[DFT-PBEsol] hexagonal lanthana, point defect Va_O⁰ (6-fold site), 30-atom supercell at +1.5% (0001) epitaxial strain: calculated largest gap near EF = 2.992 eV, calculated electronic gap between occupied and empty levels = 0.276 eV; vs experimental value: undoped La2O3 (P-3m1): band gap = 5.4 eV
[DFT-PBEsol] Ga₂AlAs₃ (gallium aluminum arsenide) in Imm2, No. 44, (010) surface plane, slab thickness = 18.1 Å: surface energy = 0.7 J m-2
[DFT-PBEsol] NaLaHf₂O₆ (sodium lanthanum hafnium oxide) in I4̄2m, No. 121 (remark: doubtful): electron effective mass m* = 1.24 m₀
[DFT-PBEsol] (100) AlIn₂P₂Sb surface in Imm2, No. 44, slab thickness = 10.5 Å: ionization potential (IP) = 4.9 eV
[DFT-PBE] ScInAl₄N₆ (scandium indium aluminum nitride) in Cm, No. 8: cell volume per atom = 12 Å^3/atom
[DFT-PBEsol] intermetallic NiPtCd₂Al₈ in P2/m, No. 10: cell volume per atom = 18 Å^3/atom
[DFT-PBEsol] Hf₃ZrN₄ (hafnium zirconium nitride) in Pm3̄m, No. 221, point defect C_N (next to 4 Hf and 2 Zr), 1 of 16 replaced: density of states within about 0.4 eV of the Fermi energy = 0.291 states/eV per atom
[DFT-HSE06] 3R-molybdenum disulphide: calculated minimum direct energy gap = 2.259 eV
[PBE0] wurtzite cadmium sulphide in P6₃mc, No. 186, point defect Bi_S, 1 of 18 replaced (remark: doubtful): calculated largest gap near EF = 1.210 eV; vs experimental value: undoped CdS (P63mc): band gap = 2.42 eV (bulk)
[DFT-PBE] SnGe in Fmmm, under +3% of biaxial strain in the (001) plane: lattice constant a = 5.647 Å, length of lattice vector b = 6.284 Å, length of lattice vector c = 11.22 Å
[DFT-PBE] GeSi2 in C2/m, (001) surface, 22.5 Å film, hydrogen-capped: calculated band-gap energy = 0.5 eV
[PBE0@PBE] KSnAs (potassium tin arsenide), thin (101̄0)-oriented layer, thickness: approx. 7 Å: calculated band-gap energy = 1.5 eV
[r2SCAN+D4] Al₄As₂PSb, thin (112̄0)-oriented layer, thickness ≈ 8 Å, indices referred to the ordered cell, Bi substituted for the outermost Sb: electron affinity (EA) = 4.1 eV
[PET-OMat-S+D3(BJ) (machine-learned potential)] Cs2Ga2Te3S in P1: E_f = -0.8 eV atom⁻¹
[DFT (LDA)] ClCsITl in P4mm, No. 99, point defect Cs_Tl⁰, 32 atoms per supercell, pure elements as reference (remark: doubtful: it includes the strain energy of another functional's geometry): E_form = -2.2 eV
[DFT-PBEsol] NbN in I41md, (110) surface, 4.1 Å film: average nearest-neighbour interatomic distance = 2.075 Å, film thickness measured between the outermost atomic centers = 2.841 Å, shortest interatomic contact = 2.043 Å
[rVV10] MoReS₃Se in Pm, No. 6: bulk modulus B = 50 GPa
[DFT-PBE] Fe4Ni in I4/mmm (remark: doubtful): density of states within about 0.2 eV of the Fermi energy = 1.035 states/eV per atom
[DFT-PBE] HfZrTi2N4 in R-3m, neutral N vacancy (next to 3 Hf and 3 Ti), 32-atom cell: mean outward displacement of first-shell atoms from the defect site = 0.058 Å, largest host-atom relaxation distance = 0.090 Å
[DFT-r2SCAN] (001) body-centered tetragonal indium surface, slab thickness = 6.7 Å (remark: doubtful): density of states within about 0.2 eV of the Fermi energy = 0.409 states/eV per atom
[r2SCAN+D3(BJ)] Ga2TeSe in P63mc, sheet, 2 layers: average nearest-neighbour interatomic distance = 2.496 Å, height difference Δz between the highest and lowest atoms = 13.11 Å, average spacing between adjacent layers = 8.279 Å
[HSE06@PBE] CdAs in Pbca, (010) surface, 11.7 Å film: electron affinity (EA) = 3.9 eV
[HSE03] (111) cuprite copper(I) oxide surface, slab thickness = 5.0 Å: calculated band-gap energy = 1.7 eV; vs experimental value: bulk Cu2O (cuprite, Pn-3m): band gap = 2.2 eV
[PET-MAD-S 1.6 (machine-learned potential)] KYPt₂P₂ (potassium yttrium platinum phosphide) in Pmm2, No. 25, point defect Hᵢ⁰, 24 atoms per supercell, pure elements as reference: E_form = 0.4 eV
[rev-vdW-DF2] Ga2AlSb3 in I-4m2, Zn substituting for Ga, under -1% of biaxial strain in the (001) plane, 1 in 10 (remark: doubtful: it includes the strain energy of another functional's geometry): ΔE_sub = 0.3 eV
[PET-OMat-S (machine-learned potential)] Cd₄S₃Se₃Zn₂ in P3m1, No. 156, point defect Va_Cd⁰ (site 4 of 4), 36 atoms per supercell, pure elements as reference: E_form = 3.5 eV
[DFT (LDA)] YTaO4 in P21 (remark: doubtful: it includes the strain energy of another functional's geometry): E_f = -3.6 eV atom⁻¹; vs experimental value: YTaO4 (M' monoclinic, P2/c): formation enthalpy = -2067 kJ/mol, or -3.571 eV/atom (powder, 298 K, oxide melt solution calorimetry with literature oxide enthalpies)
[DFT-PBEsol] Ca₂SnGe (calcium tin germanide) in Amm2, No. 38, (010) surface plane, slab thickness = 4.6 Å: surface energy = 0.8 J m-2
[DFT-PBE] (100) Cu2Sb-type manganese aluminum germanide surface in P4/nmm, No. 129, slab thickness = 5.8 Å: vacuum work function = 4.5 eV
[DFT (LDA)] SeTeZr in P3m1, No. 156 (remark: doubtful: it includes the strain energy of another functional's geometry): E_f = -1.1 eV atom⁻¹
[DFT-PBEsol] Al₂As₃Ga₃Sb₂ in R3m, No. 160: E_f = -0.2 eV atom⁻¹
[DFT-PBE] (112̄0) CGeSiSn surface in P3m1, No. 156, slab thickness = 7.4 Å: electron affinity (EA) = 4.2 eV